Simulation summary

monoclinic PtNi$_{2}$PdGe$_{2}$Si$_{2}$ (space group Pm, monoclinic) by PET-OMat-S (machine-learned potential) → bulk modulus 143 GPa
monoclinic NaAgIn$_{2}$S$_{4}$ (space group C2/m, monoclinic) by PET-MAD-S 1.6+D3(BJ) (machine-learned potential) → bulk modulus 63 GPa
tetragonal YScN$_{2}$ (space group P4/mmm, tetragonal) by MACE-MPA-0 (machine-learned potential) → bulk modulus 184 GPa
InAl2P2As (space group P3m1) by GFN1-xTB (tight binding) → bulk modulus 66 GPa
rock-salt LaAs (space group Fm-3m) by MACE-MPA-0 (machine-learned potential) → bulk modulus 62 GPa [expt.: bulk modulus = 92 GPa]
cubic Pd$_{3}$Fe (space group Pm$\bar{3}$m, cubic), on the lattice of Co3Fe by EAM (force field) → bulk modulus 473 GPa [expt.: Pd3Fe (atomically ordered cubic (Cu3Au type), Pm-3m): bulk modulus = 183 GPa (high-pressure powder neutron diffraction)]
orthorhombic ZnHf$_{2}$O$_{5}$ (space group Cmcm, orthorhombic) by SevenNet-l3i5 (machine-learned potential) → bulk modulus 150 GPa
rhombohedral Au$_{4}$PbP$_{10}$ (space group R3m, rhombohedral) by PET-MAD-S 1.6 (machine-learned potential) → bulk modulus 78 GPa
rhombohedral Ti$_{2}$Si$_{3}$C$_{5}$ (space group R3m, rhombohedral) by MACE-MPA-0 (machine-learned potential) → bulk modulus 186 GPa
trigonal PbGe$_{2}$Se$_{3}$ (space group P$\bar{3}$m1, trigonal) by DFT (PBE) → bulk modulus 52 GPa
tetragonal Tl$_{2}$SbBi (space group P4/mmm, tetragonal) by DFT-LDA → bulk modulus 49 GPa
tetragonal TiSiO$_{4}$ (space group I$\bar{4}$, tetragonal) by DFT (PBE) → bulk modulus 91 GPa
rhombohedral Al$_{2}$CTe (space group R3m, rhombohedral) by PET-OMat-S (machine-learned potential) → bulk modulus 59 GPa
marcasite-type OsP$_{2}$ by DFT (PBE) → bulk modulus 212 GPa
rhombohedral GaAlPSb (space group R3m, rhombohedral) by PET-OMat-S (machine-learned potential) → bulk modulus 58 GPa
monoclinic NaAg$_{4}$Br$_{5}$ (space group C2/m, monoclinic) by GFN1-xTB (tight binding) → bulk modulus 44 GPa